DFT results

Task: estimate the MS0 result for the W-Ni-Zn compound WNi3Zn2 in P4/mmm.
Answer: calculated band gap 0.00 eV

Q: What does DFT (PBEsol) give for the (10-10) surface plane of hafnium rhodium arsenide HfRhAs in P-62m (17.2 Å film)?
A: The calculated band gap is 0.00 eV.

Task: estimate the vdW-DF2 result for a 2D form of PtS2Cl2 in C2/m (2 layers).
Answer: calculated band gap 0.69 eV

Task: estimate the HSE06+D3 result for BaSeS in Cmcm.
Answer: calculated band gap 1.95 eV

Q: What does r2SCAN meta-GGA give for the (100) surface of NpNi2Ge2 in I4/mmm (8.0 Å film) (remark: not the ground state)?
A: The calculated band gap is 0.00 eV.

Q: What does HSE06 hybrid DFT give for the (100) surface plane of strontium palladium copper germanide SrPdCuGe2 in I-4m2 (8.6 Å film)?
A: The calculated band gap is 0.00 eV.

Task: estimate the PBEsol+U result for MnNiV2O7 in C2 (remark: not the ground state).
Answer: calculated band gap 1.20 eV

Q: What does TASK give for the (100) surface of Ba2HfS2Se2 in I4/mmm (12.3 Å film)?
A: The calculated band gap is 1.39 eV.

Task: estimate the HSE06 hybrid DFT result for the (001) surface of AuO in C2/c (10.2 Å film).
Answer: calculated band gap 0.00 eV

Task: estimate the HSEsol result for the (10-10) surface plane of Ca-Ag-Bi compound CaAgBi in P6_3mc (4.2 Å film).
Answer: calculated band gap 0.91 eV

Q: What does HSE06 hybrid DFT give for the cobalt silicide CoSi in Pnma?
A: The calculated band gap is 0.00 eV.

Q: What does HSEsol give for a 2D form of platinum selenide PtSe2 in R-3m (3 layers)?
A: The calculated band gap is 1.16 eV.
Experimentally, PtSe2 (1T bilayer, P-3m1) has a band gap of 0.62 eV (few layers, film, 2 layers, scanning tunneling spectroscopy).

Task: estimate the HSE06 hybrid DFT result for the (010) surface of IrSiTe in P21/c (6.3 Å film).
Answer: calculated band gap 0.47 eV

Task: estimate the HSE06 hybrid DFT result for CsRbHgTe in P4222.
Answer: calculated band gap 2.52 eV

Task: estimate the HSE03 result for Sc3As2S in Immm.
Answer: calculated band gap 0.00 eV

Q: What does HSE06 hybrid DFT give for the (101) surface plane of Ca-Zn-Ga compound Ca5Zn4Ga in P4/mmm (14.2 Å film)?
A: The calculated band gap is 0.00 eV.